Calculated properties

PBE+D3(BJ) predicts that CsCdBr$_{3}$ (cesium cadmium tribromide) (P6$_{3}$/mmc, hexagonal) has a V/N of 34 Å^3/atom. In the lab, CsCdBr3 (P63mc) shows a volume of 34.87 Å³/atom (293 K, diffraction).
DFT-PBE predicts that Te$_{2}$SO$_{9}$ (Cmmm, orthorhombic) has a V/N of 14 Å^3/atom.
DFT-PBE gives ordered Sn$_{0.125}$Ge$_{0.125}$Si$_{0.75}$ (Cm, monoclinic) a V/N of 23 Å^3/atom.
AM05 gives Ti3Pd3GeSi2 (P-62m) a V/N of 15 Å^3/atom.
DFT-PBE gives SnWO$_{5}$ (I4mm, tetragonal) a V/N of 19 Å^3/atom.
rVV10 predicts that Ge$_{2}$Au$_{2}$Te$_{5}$ (P$\bar{3}$m1, trigonal) (ordered, space group P$\bar{3}$m1, 14% unlike pairs) has a V/N of 28 Å^3/atom.
DFT-PBEsol predicts that L12 TiPt3 (Pm-3m) has a V/N of 15 Å^3/atom. When it is measured, the volume is 14.80 Å³/atom (diffraction).
PET-OMat-S (machine-learned potential) gives Sc5Sn3 (P63/mcm) a V/N of 24 Å^3/atom. Measurements on it find a volume of 22.85 Å³/atom (diffraction).
DFT-r2SCAN predicts that ZrTaNb$_{2}$N$_{4}$ (P3m1, trigonal) (-2.4% (0001) biaxial strain) has a V/N of 11 Å^3/atom.
DFT-PBEsol predicts that SrY$_{2}$Ta$_{2}$O$_{9}$ (I4/mmm, tetragonal) (at a pressure of 4 GPa) has a V/N of 13 Å^3/atom.
PET-OMAD-S (machine-learned potential) gives rutile germanium(IV) oxide a V/N of 9 Å^3/atom. Experimentally, it has a volume of 9.26 Å³/atom (diffraction).
PBEsol+D3 gives cubic RbCdF3 (Pm-3m) a V/N of 17 Å^3/atom.
GFN1-xTB (tight binding) gives NbSSe (P$\bar{6}$m2, hexagonal) (+3% [0001] uniaxial strain) a V/N of 16 Å^3/atom.
Stillinger-Weber (force field) gives Cd$_{4}$HgSe$_{2}$Te$_{3}$ (Imm2, orthorhombic) (+1% (100) biaxial strain) a V/N of 32 Å^3/atom.
DFT-PBEsol gives zinc-blende InAs (F-43m) (-4.5% biaxial strain in the (001) plane) a V/N of 27 Å^3/atom. When unstrained InAs (F-43m) is measured, the volume is 27.79 Å³/atom (diffraction).
GFN1-xTB (tight binding) gives SnGe (P63mc) a V/N of 28 Å^3/atom.
DFT-PBEsol gives Sn2RuTaO6 (Pmm2) a V/N of 13 Å^3/atom.
DFT-PBEsol predicts that ordered In$_{0.5}$Ga$_{0.5}$N (P3m1, trigonal) has a V/N of 13 Å^3/atom.
PET-OMAD-S (machine-learned potential) predicts that wurtzite InP (P63mc) has a V/N of 25 Å^3/atom. Measurements on InP (F-43m) find a volume of 25.03 Å³/atom (diffraction).
MACE-MPA-0 (machine-learned potential) predicts that wurtzite-derived β-copper(I) gallium oxide has a V/N of 12 Å^3/atom. Measurements on it find a volume of 11.90 Å³/atom (293 K, diffraction).
rSCAN predicts that CaPd$_{2}$As$_{2}$ (I4/mmm, tetragonal) has a V/N of 19 Å^3/atom.
MACE-MPA-0 (machine-learned potential) predicts that antifluorite dilithium oxide has a V/N of 8 Å^3/atom. As measured, it has a volume of 8.26 Å³/atom (diffraction).
DFT-PBEsol predicts that In$_{3}$Ga$_{2}$Al$_{3}$N$_{8}$ (Pm, monoclinic) has a V/N of 12 Å^3/atom.
Stillinger-Weber (force field) predicts that Cd$_{2}$HgTe$_{3}$ (C222, orthorhombic) (+3% (001) biaxial strain) has a V/N of 35 Å^3/atom.